Simulation summary

Task: estimate the PET-OMAD-S (machine-learned potential) result for rock-salt tantalum monocarbide (-0.8% biaxial strain in the (001) plane).
Answer: frequency of the lowest Γ-point optical mode (negative values denote imaginary frequencies) 549.5 cm-1

Task: estimate the GLLB-SC result for ordered Sn0.5Ge0.5N (Ima2).
Answer: directionally averaged hole effective mass (harmonic mean) 0.604 mₑ

Task: estimate the r²SCAN result for Zr2HfO6 (I4/mmm) (at 1.5 GPa).
Answer: a 3.580 Å, unit-cell edge length c 15.19 Å, density ρ 7.796 g/cm3, ⟨dNN⟩ 2.189 Å, minimum first-shell distance around Zr 2.196 Å and d_max from Zr to its first coordination shell 2.198 Å

Q: What does rigid-ion Morse (force field) give for titanium orthosilicate (TiSiO4) (R-3m)?
A: The C44 is 28.25 GPa.

Q: What does GGA-PBEsol give for Co3NiSi8 (Cmmm) (-0.8% biaxial strain in the (001) plane)?
A: The d_max from Ni to its first coordination shell is 2.319 Å and the perpendicular strain ε⊥ along the (001) normal is 0.615 %.

Q: What does SevenNet-0 (machine-learned potential) give for Ba2NbZrO6 (P4/mmm)?
A: The atomic volume is 14.9 Å3/atom.

Task: estimate the optB88-vdW result for ZrSSe (P3m1).
Answer: atomic volume 24.4 Å3/atom

Q: What does PET-OMat-S (machine-learned potential) give for NaLiNb2O6 (R3) (+1% biaxial strain in the (11-20) plane)?
A: The atomic volume is 12.1 Å3/atom.

Task: estimate the r²SCAN result for KLaZr2O6 (I-42m) (+2.4% biaxial strain in the (001) plane).
Answer: average electron effective mass 1.28 mₑ

Task: estimate the GGA-PBE result for dicobalt boride (Co2B) (I4/mcm) (-1.5% biaxial strain in the (001) plane).
Answer: a 4.874 Å, unit-cell edge length c 4.325 Å, density ρ 8.318 g/cm3, ⟨dNN⟩ 2.108 Å, minimum first-shell distance around B 2.108 Å and d_max from B to its first coordination shell 2.162 Å
Experimentally, unstrained Co2B (CuAl2 type, I4/mcm) has a = 5.016, c = 4.22 Å (X-ray powder diffraction). Experimentally, unstrained Co2B (I4/mcm) has a density of 8100 kg/m³.

Task: estimate the PBE0@PBE result for zinc(II) oxide (ZnO).
Answer: computed min. direct gap 3.378 eV
Experiment gives ZnO (P63mc) a band gap of 3.3 eV (adamantine, 300 K).

Task: estimate the GGA-PBE result for HfCoPdSi2 (I-4m2).
Answer: density of states at the Fermi energy 0.616 states/eV per atom

Task: estimate the HSE06+D3(BJ)-ATM result for SnCdO2 (P4mm).
Answer: computed band gap 1.21 eV

Task: estimate the GGA-PBE result for Cu2MnSnS4 (I-42m) (on the lattice of Cu2MnSnSe4).
Answer: largest local spin magnetic moment μ_spin 4.566 μ_B
When unstrained Cu2MnSnS4 (I-42m) is measured, the ordered moment is 4.28 μB (single crystal, for Mn, 2 K, single-crystal neutron diffraction).

Task: estimate the vdW-DF2 result for MnFeTi2O6 (R3) (remark: not the ground state).
Answer: magnetic moment 0.90 μB per atom

Task: estimate the LDA result for Ti3Co3Ge2Si (P-6) (+3.6% uniaxial strain along [1-100], other dimensions held).
Answer: average DOS within approximately ±0.2 eV of the Fermi level 0.854 states/eV per atom

Task: estimate the PBE+D4 result for Ga2Al2N3As (P3m1) (-2% uniaxial strain along [11-20]).
Answer: average DOS within approximately ±0.2 eV of the Fermi level 0.205 states/eV per atom, E_strain 2.657 meV atom⁻¹ and stress along the uniaxial loading direction (positive for tension) -3.075 GPa

Q: What does GGA-PBEsol give for GaAlB2N4 (Cm) (-2% biaxial strain in the (100) plane)?
A: The directionally averaged hole effective mass (harmonic mean) is 0.750 mₑ, the E_strain is 13.00 meV atom⁻¹ and the average in-plane stress (σxx + σyy)/2 (tensile > 0) is -12.74 GPa.

Q: What does GGA-PBEsol give for Ge3C (P3m1)?
A: The density ρ is 5.580 g/cm3, the ⟨dNN⟩ is 2.146 Å, the a is 3.613 Å, the unit-cell edge length c is 12.11 Å and the mean C-site bond distance (CN = 4) is 2.121 Å.

Q: What does PET-OMAD-S (machine-learned potential) give for CuAlSiSe4 (Aem2)?
A: The atomic volume is 22.0 Å3/atom.

Q: What does r²SCAN give for ScGe2TaO6 (Fm-3m) (at 3 GPa)?
A: The atomic volume is 12.7 Å3/atom.

Q: What does GW (G0W0 from PBE) give for 3C-silicon carbide?
A: The computed band gap is 2.15 eV.
When it is measured, the band gap is 2.3 eV (β (cubic, 3C)).

Q: What does GGA-PBEsol give for TiCo6Ge6 (P6/mmm) (-3.6% biaxial strain in the (11-20) plane)?
A: The a is 4.864 Å, the unit-cell edge length c is 7.367 Å, the density ρ is 8.932 g/cm3, the ⟨dNN⟩ is 2.347 Å, the minimum first-shell distance around Ti is 2.465 Å and the d_max from Ti to its first coordination shell is 3.142 Å.

Q: What does PET-OMAD-S (machine-learned potential) give for In3P2As (Cm) (Cm order with 39% unlike pairs)?
A: The atomic volume is 26.3 Å3/atom.